Calculated properties

r2SCAN meta-GGA predicts that In4SeS3 (#31) has a r2SCAN E_g w/o SOC of 1.11 eV.
r2SCAN meta-GGA predicts that Zn2SnTa2O8 (C2/c) has a r2SCAN E_g w/o SOC of 2.95 eV.
r2SCAN meta-GGA predicts that Sr3C3Te (P-6m2) has a r2SCAN E_g w/o SOC of 1.31 eV.
r2SCAN meta-GGA gives C7H10N2 (P21/c) a r2SCAN E_g w/o SOC of 3.55 eV.
r2SCAN meta-GGA gives RbAuSe2S (#15) a r2SCAN E_g w/o SOC of 1.58 eV.
r2SCAN meta-GGA predicts that PbLa2I2 (#164) has a r2SCAN E_g w/o SOC of 0.42 eV.
r2SCAN meta-GGA predicts that ZnGaAlO4 (Imma) has a r2SCAN E_g w/o SOC of 3.93 eV.
r2SCAN meta-GGA gives Cs2CaAt2Cl2 (#139) a r2SCAN E_g w/o SOC of 4.32 eV.
r2SCAN meta-GGA predicts that C8H7NS (#4) has a r2SCAN E_g w/o SOC of 3.65 eV.
r2SCAN meta-GGA predicts that CsAuP2S7 (#15) has a r2SCAN E_g w/o SOC of 1.70 eV.
r2SCAN meta-GGA predicts that CaSO3 (#11) has a r2SCAN E_g w/o SOC of 4.73 eV.
r2SCAN meta-GGA predicts that Pb2CdBr6 (#147) has a r2SCAN E_g w/o SOC of 3.45 eV.
r2SCAN meta-GGA gives LaMgPH2 (#99) a r2SCAN E_g w/o SOC of 1.34 eV.
r2SCAN meta-GGA gives Li2BaPa2O7 (I4/mmm) a r2SCAN E_g w/o SOC of 3.50 eV.
r2SCAN meta-GGA gives LiTlSrCl4 (#11) a r2SCAN E_g w/o SOC of 4.89 eV.
r2SCAN meta-GGA predicts that CsAgH2I4 (#23) has a r2SCAN E_g w/o SOC of 3.54 eV.
r2SCAN meta-GGA predicts that K3TaTeSe3 (R3m) has a r2SCAN E_g w/o SOC of 2.25 eV.
r2SCAN meta-GGA gives LaIrF6 (P-31c) a r2SCAN E_g w/o SOC of 3.00 eV.
r2SCAN meta-GGA gives K2LaReO6 (Fm-3m) a r2SCAN E_g w/o SOC of 2.00 eV.
When K3Ta3Si2O13 (phase not stated) is measured, the band gap is 4.1 eV (powder). r2SCAN meta-GGA gives K3Ta3Si2O13 (#189) a r2SCAN E_g w/o SOC of 3.59 eV.
r2SCAN meta-GGA predicts that BaSiAs2 (I-42d) has a r2SCAN E_g w/o SOC of 0.80 eV.
As measured, Zn2InGaO5 (P63/mmc) has a band gap of 3.23 eV (powder, optical gap). r2SCAN meta-GGA gives Zn2InGaO5 (#8) a r2SCAN E_g w/o SOC of 1.16 eV.
Experiment gives Cs2SnI2Cl2 (I4/mmm) an optical gap of 2.62 eV. r2SCAN meta-GGA gives Ruddlesden–Popper Cs2SnI2Cl2 a r2SCAN E_g w/o SOC of 1.66 eV.
r2SCAN meta-GGA gives Rb2TeS4 (#12) a r2SCAN E_g w/o SOC of 1.80 eV.